DFT (PBEsol) run on GeSc2Te4 (I-4m2), (100) surface, 8.7 Å film finished: mean distance to the nearest neighbour = 2.787 Å, distance between the film's outermost nuclei = 6.708 Å, shortest distance between two atoms = 2.705 Å
DFT (r2SCAN) run on gadolinium scandate (No. 164) (remark: doubtful: it includes the strain energy of another functional's geometry) finished: formation energy = -3.65 eV/atom
DFT (PBEsol) run on titanium mononitride, film with its surfaces parallel to the (11-20) planes, about 7 Å thick finished: density of states within about 0.2 eV of the Fermi level = 0.619 states/eV per atom, spin polarisation near the Fermi level = -4.94 %, largest spin moment on one atom = 0.308 μB
PBE+D3 run on monoclinic gallium(II) telluride (No. 12), 2D form, 2 layers finished: ionization energy = 4.86 eV; vs experiment: GaTe (C2/m): ionisation energy = 4.95 eV
r²SCAN+rVV10 run on GeBi2Te4 (No. 160), 2D form, 1 layer finished: cleavage energy = 0.32 J/m2
DFT (PBE) run on ferroelectric LiTaO3 (R3c) finished: volume = 10.8 Å³/atom; vs experiment: volume = 10.57 Å³/atom (293 K, diffraction)
DFT (r2SCAN) run on scandium indium oxide (ScInO3) (No. 161) finished: formation energy = -2.84 eV/atom
PET-OMat-S (machine-learned potential) run on Cd2SSe (R3m), Sb substituting for Se, 1 in 7 finished: substitution energy = 2.20 eV